Computed values

We ran PBEsol on monoclinic zirconium(IV) sulfide(001) surface (P21/c) (6.2 Å slab) and found that its E_vac − E_VBM is 6.42 eV. Measurements on ZrS2 (P-3m1) find an ionisation energy of 6.9 eV (single crystal, (001) face, photoemission threshold).

When the (11-20) surface of Ge3Sn (P3m1) (4.2 Å film, hydrogen-capped) is calculated with r2SCAN, the E_vac − E_VBM is 5.51 eV.

When rhombohedral thallium arsenic selenide(11-20) surface (R3m) (14.7 Å slab) is calculated with HSE06@PBE, the E_vac − E_VBM is 4.95 eV.

We ran HSE06 on zinc-blende cadmium(II) selenide(110) surface (F-43m) (6.6 Å slab) and found that its E_vac − E_VBM is 6.23 eV. When CdSe (wurtzite, P63mc) is measured, the ionisation energy is 6.62 eV ((110) face, photothreshold).

When a free-standing 2D crystal of molybdenum(IV) sulfide (+1.2% in-plane biaxial strain) is calculated with LDA, the E_vac − E_VBM is 6.14 eV.

When a sheet of PdPtTe4O10 (P-1) (2 layers) is calculated with HSE06, the E_vac − E_VBM is 5.39 eV.

When the (11-20) surface of wurtzite AlN (P63mc) (7.8 Å film) is calculated with HSE06@PBE, the E_vac − E_VBM is 6.58 eV. Experimentally, AlN (P63mc) has an ionisation energy of 9.5 eV (air-exposed epitaxial film, unchanged after sputter and anneal, synchrotron ARUPS).

We ran HSE06@PBE on rhombohedral CdMgSe2(11-20) surface (R-3m) (7.9 Å slab) and found that its E_vac − E_VBM is 5.58 eV.

We ran LDA on tetragonal GeO4Si(110) surface (I41md) (4.3 Å slab) and found that its E_vac − E_VBM is 8.99 eV.

We ran HSE06@PBE on monoclinic lithium metazirconate(010) surface (13.6 Å slab) and found that its E_vac − E_VBM is 6.64 eV.

We ran HSE06 on zinc-blende mercuric sulfide(110) surface (10.4 Å slab) and found that its E_vac − E_VBM is 6.10 eV. Experiment gives HgS (phase not stated) an ionisation energy of 5.9 eV (photoelectric threshold).

When hexagonal AlAs3GaIn(10-10) surface (P63mc) (7.1 Å slab) is calculated with PBEsol, the E_vac − E_VBM is 4.93 eV.

When a free-standing 2D crystal of rhombohedral GeSb2Se2Te2 (R3m) (1 layer thick) is calculated with LAK (remark: doubtful), the E_vac − E_VBM is 5.82 eV.

We ran PBE on trigonal stannic oxide(0001) surface (P3221) (14.6 Å slab) and found that its E_vac − E_VBM is 7.26 eV. As measured, SnO2 (rutile, P42/mnm) has an ionisation energy of 8.5 eV.

When monoclinic calcium metavanadate(110) surface (C2/m) (13.8 Å slab) is calculated with r2SCAN, the E_vac − E_VBM is 7.62 eV.

When a (001) surface slab of calcium molybdenum oxide (roughly 8 Å in thickness, outermost O sites occupied by S) is calculated with HSE06@PBE, the E_vac − E_VBM is 7.11 eV.

We ran LDA on a free-standing 2D crystal of brucite-type H2NiO2 (1 layer thick) and found that its E_vac − E_VBM is 1.96 eV.

When a free-standing 2D crystal of monoclinic BiS3Sb (P21/m) (2 layers thick) is calculated with PBE+D3(BJ), the E_vac − E_VBM is 5.85 eV.

We ran PBE on wurtzite indium(III) antimonide(11-20) surface (P63mc) (9.4 Å slab) and found that its E_vac − E_VBM is 4.77 eV. Measurements on InSb (F-43m) find an ionisation energy of 4.8 eV (photoemission threshold).

We ran PBEsol on the (100) surface of Ga5As4Sb (Imm2) (6.1 Å film) and found that its E_vac − E_VBM is 4.95 eV.

We ran PBE+D3(BJ) on a free-standing 2D crystal of 1T-hafnium(IV) selenide (3 layers thick) and found that its E_vac − E_VBM is 5.43 eV.

When B1 zinc(II) oxide(001) surface (8.5 Å slab) is calculated with PBEsol, the E_vac − E_VBM is 5.19 eV. When ZnO (P63mc) is measured, the ionisation energy is 7.92 eV.

When the (001) surface of Ag4WO4 (I4/mmm) (9.7 Å film) is calculated with revTPSS, the E_vac − E_VBM is 5.20 eV.

When the (11-20) surface of AlB3P2As2 (R3m) (8.5 Å film) is calculated with HSE06, the E_vac − E_VBM is 5.55 eV.

We ran PBE on the (0001) surface of CO2 (P3121) (7.7 Å film) and found that its E_vac − E_VBM is 9.32 eV.

When tetragonal silicon dioxide(110) surface (I-4) (12.5 Å slab) is calculated with r2SCAN, the E_vac − E_VBM is 8.45 eV. Measurements on SiO2 (amorphous) find an ionisation energy of 9.4 eV.

When a (11-20) film of CdS (about 8 Å thick, with Se for the outermost S) is calculated with PBE, the E_vac − E_VBM is 5.98 eV.

We ran PBE+D3(BJ) on trigonal Hg2MgS2Se(11-20) surface (P3m1) (8.4 Å slab) and found that its E_vac − E_VBM is 5.74 eV.

When a (110) surface slab of indium(III) nitride (roughly 11 Å in thickness, outermost In sites occupied by Ga) is calculated with PBE, the E_vac − E_VBM is 5.50 eV.

We ran r2SCAN on the (100) surface of Cd2ZnTe3 (Imm2) (4.5 Å film) and found that its E_vac − E_VBM is 5.61 eV.

We ran r2SCAN on Pb substituting for Ga (PbGa) in a sheet of GaInS2 (on 1 of 9 sublattice sites) (remark: doubtful) and found that its E_vac − E_VBM is 5.45 eV.

We ran PBE on tetragonal S2Se2TeZn5(100) surface (I-4m2) (8.1 Å slab) and found that its E_vac − E_VBM is 5.28 eV.